1. SrCa2F6 in I4/mmm, no. 139, biaxially strained by -1% in the (001) plane: PET-MAD-S 1.6 (machine-learned potential) cell volume per atom 14.2 Å³/atom
2. rhombohedral KO3I in R3m: PBEsol cell volume per atom 17.0 Å³/atom [measured: KO3I (P1): volume = 17.76 Å³/atom (diffraction)]
3. LaScGa2O6 in P4/mmm, no. 123: PBE cell volume per atom 11.4 Å³/atom
4. hexagonal close-packed lanthanum, -2.4% strain applied along the [11-20] axis: PET-MAD-S 1.6 (machine-learned potential) (remark: doubtful: it relaxed to a cell whose proportions differ from the given one's by over 8%) cell volume per atom 36.3 Å³/atom [measured: unstrained La (Fm-3m): volume = 37.13 Å³/atom (diffraction)]
5. HfZrN2 in P-6m2, no. 187, biaxially strained by -3% in the (11-20) plane: PBE cell volume per atom 11.4 Å³/atom
6. Ag6InSn in Pmm2, no. 25, biaxially strained by +1.5% in the (100) plane: r2SCAN+D3(BJ)+SOC cell volume per atom 19.0 Å³/atom
7. SnGeSi10 in Cm, no. 8, biaxially strained by -3% in the (100) plane: r2SCAN cell volume per atom 20.3 Å³/atom
8. Pb3SeTe2 in P-6m2, no. 187: rev-vdW-DF2 cell volume per atom 34.5 Å³/atom
9. Zr6Os6FeGa16 in Fm-3m, no. 225: PBE cell volume per atom 16.5 Å³/atom
10. Pb2BiNbO6 in Pmm2, no. 25: rev-vdW-DF2 cell volume per atom 17.0 Å³/atom
11. CrFeGa2 in P4/mmm: PBE cell volume per atom 13.4 Å³/atom
12. AuCuSnBi in P3m1, +2% biaxial strain in the (11-20) plane: PBE cell volume per atom 23.3 Å³/atom